| Formula | Symmetry | Case | experiment | Method | Remark | Result |
|---|---|---|---|---|---|---|
| Lu2SeS2 | Immm, #71 | - | - | r2SCAN+rVV10 | - | calculated bandgap 2.04 eV |
| In4Sc2Na3K3O12 | C2/m, #12 | - | - | HSE06 hybrid DFT | - | calculated bandgap 4.24 eV |
| Si3O2F6 | C2/c | - | - | an independent-particle absorption spectrum (r2SCAN, shifted to HSE06's gap) | - | calculated blueshift of the optical absorption onset from the electronic band gap 0.00 eV; birefringence value (Δn) at λ = 589 nm 0.603; RI at 589 nm 1.61 |
| AuSbTe | C2/c, #15 | temperature: 300 | - | r2SCAN+rVV10 | - | phonon thermal conductivity κph in the direction where it is highest, from the Boltzmann equation with r2SCAN at 300 K 3.39 W/mK; direction-averaged phonon thermal conductivity of the isotopically pure crystal at 300 K from the Boltzmann transport equation with r2SCAN 2.44 W/mK; four-phonon scattering fraction for heat-carrying modes at 300 K from the Boltzmann transport equation with r2SCAN 12.0 %; phonon mean-free-path at a normalised accumulated thermal conductivity of 0.5 at 300 K (Peierls–Boltzmann equation, r²SCAN) 38.4 nm; a-axis lattice thermal conductivity at 300 K (r2SCAN, phonon BTE) 2.78 W/mK; component of the lattice thermal conductivity tensor along b at 300 K (DFT-r2SCAN, BTE) 1.35 W/mK |
| tricalcium aluminate | I4/mmm, #139 | - | Ca3Al2O6 (Pa-3): formation enthalpy = -3561 kJ/mol (298 K) | r2SCAN+rVV10 | - | formation energy from the elements -3.31 eV atom⁻¹ |
| La2ScAlO6 | P21/c | - | - | r2SCAN meta-GGA | - | atomic volume 12.1 Å3/atom |
| bismuth orthovanadate | P2_1/c, #14 | - | BiVO4 (pucherite, Pbcn): density = 6.57 g/cm³ | r2SCAN+U | - | ρ_calc 6.28 g/cm3; energy above the lowest-energy combination of other phases 16 meV/atom |
| TaAu2CuTe4 | P4_2/n, #86 | - | - | r2SCAN meta-GGA | - | atomic volume 30.1 Å3/atom |
| Pd2Li3 | R-3m, #166 | - | - | r2SCAN meta-GGA | - | r2SCAN resistivity of a square wire of width 8 nm at 300 K 16.4 μΩ-cm |
| Hf3CeO8 | P-1, #2 | - | - | r2SCAN meta-GGA | - | phonon thermal conductivity κph in the direction where it is highest, from the Boltzmann equation with r2SCAN at 300 K 3.74 W/mK |
| cubic BZO | Pm-3m, #221 | - | electronic permittivity = 4 | r2SCAN meta-GGA | - | electronic dielectric constant 4.48; lowest Γ-point optical vibrational wavenumber 104 cm⁻¹; wavenumber of the highest vibrational mode at the Brillouin zone center with TO–LO splitting 691 cm⁻¹; mean polar phonon frequency 126 cm⁻¹; smallest principal static dielectric constant 54.5 |
| scandium selenite | P6_3/m, #176 | - | - | r2SCAN meta-GGA | - | ρ_calc 3.51 g/cm3; energy above the lowest-energy combination of other phases -32 meV/atom; cohesive energy Ec 4.88 eV atom⁻¹ |
| Mg2CaP2 | Pnma, #62 | - | - | r2SCAN meta-GGA | - | ρ_calc 2.25 g/cm3; energy above the lowest-energy combination of other phases 152 meV/atom; cohesive energy Ec 3.46 eV atom⁻¹ |
| HfBi2O4F2 | I4/mmm, #139 | wavelength: 248, thickness: 2000, diameter: 80, bias: 5, gap: HSE06, bands: semilocal | - | AMSET (on r2SCAN's bands) | - | photodiode electron mobility μn 38.9 cm²/Vs; hole mobility in the photodiode 6.7 cm²/Vs |
| AuPbF5 | C2/c, #15 | - | - | HSE06 hybrid DFT | - | assured Fermi surface complexity factor for electrons from HSE06 1.8; assured HSE06 electron DOS effective mass 1.89 m_e; smallest vertical energy difference, up to 5 eV, between the electron band and the next band near the conduction band edge in HSE06 0.50 eV; larger of the electron and hole density-of-states effective masses (HSE06) 3.38 m_e |
| beta-vanadium oxyphosphate | - | - | volume = 11.87 Å³/atom (diffraction) | HSE06 hybrid DFT | - | atomic volume 12.6 Å3/atom |
| AlBe4Co | P-6m2, #187 | spin-orbit: if heavy | - | r2SCAN meta-GGA | - | lowest principal value of ρe-ph at 300 K from r2SCAN with any correction for spin-orbit interaction 16.71 μΩ-cm; ρ_max/ρ_min over directions (r2SCAN, SOC-corrected where applicable) 1.17; electrical resistivity due to phonon scattering at 77 K in the Ziman approximation, using r2SCAN with any correction for spin-orbit interaction 0.93 μΩ-cm; phonon-limited TCR at 300 K 0.517 % per K; electron transport relaxation time τtr at 300 K (Drude model, r2SCAN, incl. any SOC correction) 71.0 fs; r²SCAN intraband plasma frequency with spin-orbit coupling correction, if any 1.98 eV |
| BiAl2In3Sb4(11-26) surface | R3m, #160 | - | - | r2SCAN+rVV10 | perhaps lowered by a distortion | E_surf 0.73 J m-2 |
| Na2N | Imm2, #44 | - | - | a learned potential, harmonic, on a structure that the potential relaxed and DFT didn't | - | frequency of the softest zone-centre optic mode with a machine-learning interatomic potential (negative when imaginary) -20 cm⁻¹; ML-potential frequency of the top Gamma-point phonon excluding the LO shift 1924 cm⁻¹; MLIP-predicted frequency of the softest cell-doubling mode (negative for an unstable mode) -136 cm⁻¹; frequency of the most unstable phonon mode with a machine-learned interatomic potential (negative, or 0 if all modes are stable) -136 cm⁻¹; highest phonon wavenumber calculated with a machine-learning force field 1928 cm⁻¹ |
| Ag2Mg2FeP3O12 | C2/c, #15 | - | - | r2SCAN+U | - | atomic volume 11.0 Å3/atom |
| Pb2Ba3Si3O11 | P-6, #174 | - | - | r2SCAN meta-GGA | - | shear modulus 26 GPa; Young modulus 65 GPa |
| YMgAlB6 | Pmma | (211) surface | - | r2SCAN meta-GGA | - | vacuum work function 3.89 eV |
| marcasite-type osmium diphosphide | - | - | - | r2SCAN meta-GGA | - | highest zone-centre vibrational wavenumber excluding the longitudinal-optical (LO) shift 538 cm⁻¹; relative contribution of the strongest band to the total infrared intensity 38 %; IR intensity of the strongest mode 972 km/mol per formula unit; summed intensity of all IR-active modes per unit volume 56.94 km/mol per Å³; ν (strongest IR line) 255 cm⁻¹ |
| FeF5 | I4/m, #87 | - | - | r2SCAN+U | - | atomic volume 13.0 Å3/atom |
| RhLaSi | P2_13, #198 | - | - | r2SCAN meta-GGA | - | ρ_calc 6.86 g/cm3; cohesive energy Ec 5.73 eV atom⁻¹; DOS at the Fermi level 0.305 per eV per atom |
| Al3Mg(103) surface | P4/mmm, #123 | - | - | r2SCAN meta-GGA | - | E_surf 0.91 J m-2 |
| Mn2MgCaO4 | R-3m, #166 | - | - | r2SCAN meta-GGA | - | net magnetic moment μ 0.00 μ_B/atom |
| Mg6NiPd5 | P-3m1 | - | - | r2SCAN meta-GGA | - | ρ_calc 6.62 g/cm3; energy above the lowest-energy combination of other phases 20 meV/atom; cohesive energy Ec 3.56 eV atom⁻¹; DOS at the Fermi level 0.43 per eV per atom |
| Cu2B2SeS3 | C2, #5 | - | - | DD-RSH-CAM with spin-orbit coupling | - | calculated bandgap 2.87 eV |
| FeMn2Si6 | P4/mmm, #123 | double counting: fixed, bands: r2scan, kelvin: 600, wavelength: 5000 | - | r2SCAN+DMFT at 600 K with a fixed double counting, paramagnetic, from the conductivity under 0.5 eV | - | DMFT plasma energy from the partial conductivity sum rule with a cutoff of 0.5 eV 2.97 eV |
| CdMg | Pm-3m, #221 | - | - | r2SCAN meta-GGA | - | mean interband contribution to Im ε between 800 and 2500 nm 54.3; average C_abs/V of a small sphere in water (λ = 700–1350 nm) 1.3 μm² per μm³; average C_abs/V of a small sphere in water (λ = 400–700 nm) 6.8 μm² per μm³ |
| CuSbTe2 | C2/m | - | - | strained cells' levels (r2SCAN, without spin-orbit coupling) | - | valence-band deformation potential 2.9 eV |